Simulation summary

At the r2SCAN+D3(BJ)-ATM level, Br₃ClCsOV [P1] (remark: doubtful) shows an average high-frequency dielectric constant of 3.513 and a static refractive index n(0) averaged over directions of 1.874.

At the PBEsol level, Cr₃Si [Fm3̄m] shows a compression modulus of 233 GPa.

According to PBEsol, HfRhScZn [P4mm] has an average volume per atom of 17.1 Å³ per atom.

At the SevenNet-0 (machine-learned potential) level, HfRu₂Si₂ [I4/mmm] (remark: without LO-TO splitting) shows a maximum zone-center phonon frequency (no LO-TO splitting) of 466 cm⁻¹.

At the r²SCAN level, AlGaIn₂S₄ [I4̄2m] shows a lowest optical-branch frequency at the BZ center (negative for an imaginary mode) of 52.36 cm⁻¹.

At the PET-OMat-S (machine-learned potential) level, LaCoP [I41md] (remark: without LO-TO splitting) shows a maximum zone-center phonon frequency (no LO-TO splitting) of 318 cm⁻¹.

At the LAK level, TaAlW6 [P4/mmm] shows a computed Eg of 0.00 eV.

At the PET-OMat-S (machine-learned potential) level, Nb3IrPd2 [P4/mmm] shows a Hill-averaged shear modulus GH of 85.95 GPa, a modulus of elasticity (Hill average) of 225.0 GPa, a C11 of 373.6 GPa, a C12 of 78.70 GPa, a C13 of 132.2 GPa and a C33 of 331.7 GPa.

According to PET-OMat-S (machine-learned potential), Hf₃O₈Sn [P4̄3m] has an average volume per atom of 11.2 Å³ per atom.

At the PBEsol level, Al₉Mo₂Nb [Fmmm] shows a lowest optical-branch frequency at the BZ center (negative for an imaginary mode) of -50.55 cm⁻¹.

According to PBEsol, LiNaTe [P6̄2m] has a unit cell dimension a of 7.411 Å, a cell length c of 4.542 Å, a ρ_calc of 3.633 g cm⁻³ and a mean NN distance of 2.948 Å.

According to r²SCAN, Y2HfNiCu2Al3 [Amm2] has a ρ(300 K) of 49.9 μΩ cm.

At the LDA (VWN) level, Cu₂Sc₃Zr [P4/mmm] (+2.4% biaxial strain in the (001) plane, other dimensions held) shows an electronic DOS in a window of about ±0.2 eV centered on the Fermi energy of 0.997 states/eV per atom.

At the r²SCAN level, Al₂Se₂SrTe₂ [Pnc2] shows a static dielectric constant κ of 10.5.

At the r2SCAN+SOC level, Ti3WC3N [R3m] shows a computed Eg of 0.00 eV.

At the PBEsol level, CoCrPt₂ [P4/mmm] (remark: doubtful) shows an average volume per atom of 13.2 Å³ per atom. Experimentally, it has a volume of 13.66 Å³/atom (diffraction).